Simulation summary

C4H4GaI3N2 (P-1), under 6 GPa pressure by rVV10 => average volume per atom 15.1 A^3/atom; vs measured: C4H4GaI3N2 (P-1) at ambient pressure: volume = 19.56 Å³/atom (123 K, diffraction)
Na2IrBr5 (P4/mmm) by DFT (PBEsol) => mean density of states in a window of roughly ±0.2 eV centred on EF 0.548 states/eV per atom
ordered Rb1.5K0.5CuSb (Pm), under uniaxial strain of -3.6% in the [100] direction, other dimensions fixed by r2SCAN meta-GGA (remark: doubtful: the cells may differ in a second way, such as a distortion that only some of them made, so their differences needn't come from the stated change) => electron band mass 0.47 m0
YNi3Al2 (Cmmm) by BEEF-vdW => theoretical VBM–CBM gap 0.00 eV
Zr4S2Se5Te (P3m1) by rev-vdW-DF2 => reflectance at 589 nm 46.82 %, refractive index n (λ = 589 nm) 2.886, extinction coefficient k at 589 nm 2.570, refractive index n (λ = 193 nm) 1.658, extinction coefficient k at 193 nm 1.984
cadmium metagermanate (R-3c) by DFT (PBEsol) => formation energy per atom -1.46 eV per atom
Nb4W (I4/m) by DFT (PBEsol) => mean density of states in a window of roughly ±0.2 eV centred on EF 1.135 states/eV per atom
CdN3 (P21/c), at 12 GPa by r2SCAN+D3(BJ) => average volume per atom 12.1 A^3/atom
In3NP2 (P3m1) by r2SCAN meta-GGA => ρ_calc 5.246 g/cm³, average distance from each atom to its closest neighbor 2.362 Å, a 3.965 Å, lattice parameter c 9.776 Å
CoPt5Zn4 (P4/mmm), (001) biaxial strain, ε∥ = +1%, ε⊥ = 0 by PBEsol+DMFT => largest persistent d-electron local moment in the paramagnet 1.881 μB, maximum short-time (τ = 0) d-shell moment 2.007 μB
rhodium (R-3m), under 3 GPa pressure by r2SCAN meta-GGA => mean density of states in a window of roughly ±0.2 eV centred on EF 1.463 states/eV per atom, mean Fermi velocity ⟨vF⟩ 4.159 10⁵ m/s
NiOBr (Pmmn), same cell size and shape as TiOBr by BEEF-vdW => mean density of states in a window of roughly ±0.2 eV centred on EF 0.646 states/eV per atom, spin polarization ratio near the Fermi energy 48.60 %, largest atomic spin magnetic moment 0.724 μB